SiSn in Fm-3m by r2SCAN+D3(BJ)-ATM => V/N 22 Å³/atom
kesterite-type CZGSe, -1.5% biaxial strain in the (100) plane by DFT-LDA => calculated band gap Eg 0.0 eV [experiment: unstrained Cu2ZnGeSe4 (I-4): band gap 1.38 eV (powder, diffuse reflectance)]
thiospinel iron chromium sulfide by DFT (PBEsol) => net magnetic moment μ 0.3 μB per atom [experiment: saturation moment per atom 0.214 μB (spinel)]
Sc3InN4 in R-3m, +0.8% biaxial strain in the (0001) plane by DFT (PBE) => (0001) out-of-plane strain -0.377 %
orthorhombic CdZn₃S₂Te₂ in Cmm2, +1.5% uniaxial strain along [001], other dimensions held by PBE0@PBE => calculated band gap Eg 2.2 eV
Pt2TlZn in P4/mmm by vdW-DF => calculated band gap Eg 0.0 eV
monoclinic PbGe₄Si₇ in Cm by DFT (PBEsol) => formation energy per atom 0.1 eV per atom
monoclinic CsEuGa₄H₄ in P2/m by r2SCAN meta-GGA => net magnetic moment μ 0.7 μB per atom